- CaSbO3 (C2/m), with the lattice vectors of SrSbO3: HSE06 hybrid DFT elastic Debye temperature θD 432.3 K
- ZrTiTa2Nb4Ge4 (Pmm2): r2SCAN meta-GGA D(E) averaged from about 0.4 eV below to about 0.4 eV above EF 0.457 states/eV per atom
- BiAs7S12 (Pm), biaxially strained by +1.6% in the (010) plane: HSE06+D3(BJ) theoretical band gap 1.6 eV
- CsHgNO3Cl2 (P63/mmc): MACE-MPA-0 (machine-learned potential) formation enthalpy -1.0 eV per atom
- Ti3Pt4Bi4 (I-42m): evGW0@r2SCAN theoretical minimum direct band gap 1.035 eV
- D024 TiPt3 (P63/mmc), +1.5% biaxial strain in the (10-10) plane: DFT (PBEsol) mean atomic volume 15 Å³ per atom; vs lab value: unstrained TiPt3 (P-3m1): volume = 14.61 Å³/atom (diffraction)
- NbMoSe4 (P-3m1), under uniaxial strain of -2% in the [11-20] direction: DFT-LDA D(E) averaged from about 0.4 eV below to about 0.4 eV above EF 0.406 states/eV per atom
- C6H5NO3 (P21/m), P = 4 GPa: HSE06+BSE electron–hole binding energy of the lowest direct excitonic state 1.388 eV, lowest optically allowed excitonic transition energy 2.841 eV